DFT results

orthorhombic perovskite BaTiO3, -2.4% biaxial strain in the (001) plane
functional: PBE
mean atomic volume: 13 Å³/atom
measured: unstrained BaTiO3 (Amm2): volume 12.87 Å³/atom (diffraction)

ordered Sn0.25Ge0.75Se [Pm]
functional: LDA
mean atomic volume: 23 Å³/atom

rock-salt YN [Fm-3m]
functional: r2SCAN
mean atomic volume: 15 Å³/atom
measured: volume 14.50 Å³/atom (diffraction)

HfIrGe2Si2 [C2], at 5 GPa
functional: r2SCAN
mean atomic volume: 15 Å³/atom

AgNO3 [R-3c]
functional: SevenNet-l3i5 (machine-learned potential)
mean atomic volume: 10 Å³/atom
measured: AgNO3 (Pbca): volume 12.97 Å³/atom (diffraction)

ordered NbAs0.5P0.5 [Imm2], +2% biaxial strain in the (001) plane
functional: PET-OMAD-S (machine-learned potential)
mean atomic volume: 17 Å³/atom

CoNiGeSi [Pm], +1% uniaxial strain along [001]
functional: MACE-MPA-0 (machine-learned potential)
mean atomic volume: 13 Å³/atom

AuZr2 [I4/mmm]
functional: revTPSS
mean atomic volume: 21 Å³/atom
measured: volume 20.52 Å³/atom (diffraction)